DFT results

Al2InN4Sc in C2/m (+1% biaxial strain in the (001) plane) was studied in r2SCAN, where its average volume per atom equals 10.3 Å^3/atom.
GeHf3 in Pm-3m was studied in HSE06, where its DOS near EF (about ±0.2 eV) equals 0.518 states/eV per atom and its Fermi-surface average of vF equals 4.839 10⁵ m/s.
Within N12-SX, FeHfNiSi2 in I-4m2 (-2.4% uniaxial strain along [001]) is found to have a calculated Eg of 0.00 eV.
Within optB88-vdW, MoN2 (molybdenum dinitride) in P6422 is found to have a calculated Eg of 0.38 eV.
Cr2InS3Sc6 in C2/m was studied in LDA (remark: not the ground state; doubtful: it includes the strain energy of another functional's geometry), where its formation energy from the elements equals -0.76 eV atom⁻¹.
Zr3S3SeTe2 in Cm (+3% biaxial strain in the (001) plane, other dimensions held) was studied in r2SCAN+D3(BJ) (remark: without LO-TO splitting), where its highest Γ-point phonon frequency equals 319 cm-1.
Bi3Eu2 in Immm was studied in r2SCAN, where its average volume per atom equals 33.7 Å^3/atom.
Al7As3Sb4 in R3m was studied in LDA (remark: doubtful: it includes the strain energy of another functional's geometry), where its formation energy from the elements equals -0.24 eV atom⁻¹.
Within HSE06, Cs2LiSb in F-43m is found to have a calculated Eg of 1.45 eV.
Within LAK, GaMnV in I4mm (on the lattice of VMnAl) is found to have a calculated Eg of 0.00 eV.
Within r2SCAN+D3(BJ), C2F4Lu3Sc in Cm is found to have a mean bond length at the Sc site for 6-fold coordination of 2.274 angstrom and a mean bond length at the Lu site for 6-fold coordination of 2.334 angstrom.
Cd4MgSTe4 in R3m was studied in HSE06, where its calculated Eg equals 1.25 eV.
Within r2SCAN+rVV10, rhombohedral graphite (carbon) (+2% uniaxial strain along [11-20]) is found to have an average volume per atom of 8.9 Å^3/atom. When unstrained C (R-3m) is measured, the volume is 8.74 Å³/atom (diffraction).
CsRb2MgBr5 in Immm (+1.5% biaxial strain in the (100) plane, other dimensions held) was studied in r2SCAN, where its mean nearest-neighbor separation equals 2.992 angstrom, its shortest Cs–X distance (X in the first shell) equals 3.912 angstrom and its longest Cs bond length in the first coordination shell equals 4.030 angstrom.
Within PBEsol, AgBr (silver bromide) in P42/mnm is found to have a calculated density of 5.135 g/cm3, a mean nearest-neighbor separation of 2.625 angstrom, a length of lattice vector a of 7.421 angstrom, a cell parameter along the c axis of 4.411 angstrom and an avg. NN distance at the Ag site (4 neighbors) of 2.665 angstrom. Measurements on AgBr (face centered cubic, Fm-3m) find a density of 6.47 g/cm³.
Within PET-OMAD-S (machine-learned potential), stannite-type CdCu2SiTe4 is found to have a formation energy from the elements of -0.12 eV atom⁻¹.
TaAlC2 in P4/mmm (on the lattice of HfAlC2) was studied in HSE06 (remark: without LO-TO splitting), where its highest Γ-point phonon frequency equals 567 cm-1.
hexagonal lutetia was studied in DD-PBE0, where its calculated Eg equals 6.22 eV. Experimentally, Lu2O3 (Ia-3) has a band gap of 5.79 eV (optical spectra).
Within r2SCAN, Nb4V2CN5 in P3m1 is found to have a bulk resistivity at room temperature of 29.3 μΩ-cm.
Cr5Ga2Ti in P-4m2 was studied in MACE-MPA-0 (machine-learned potential), where its shear modulus (VRH average) equals 105.2 GPa, its E_VRH equals 262.9 GPa, its elastic constant C11 equals 351.7 GPa, its elastic constant C12 equals 66.84 GPa, its elastic constant C13 equals 109.3 GPa and its elastic constant C33 equals 304.4 GPa.
Within HSE12+SOC, B2 AuMg in Pm-3m (+2.25% biaxial strain in the (001) plane) is found to have a DOS near EF (about ±0.2 eV) of 0.239 states/eV per atom and a Fermi-surface average of vF of 15.47 10⁵ m/s.
Within PBEsol, Ag3AuLa2 in Pmm2 is found to have a DOS near EF (about ±0.2 eV) of 0.840 states/eV per atom, a shear modulus (VRH average) of 20.30 GPa, an E_VRH of 55.43 GPa, a Poisson's ratio from the Hill-averaged bulk and shear moduli of 0.365, a longitudinal sound velocity vl (polycrystalline) of 3.179 km/s and a polycrystalline shear wave velocity of 1.465 km/s.
Within TASK, Ag2Br6PbSn in Cm (+2% biaxial strain in the (001) plane, other dimensions held) is found to have a calculated direct band gap of 3.826 eV.
CuRh4 in I4/m was studied in PET-OMat-S (machine-learned potential), where its formation energy from the elements equals 0.04 eV atom⁻¹.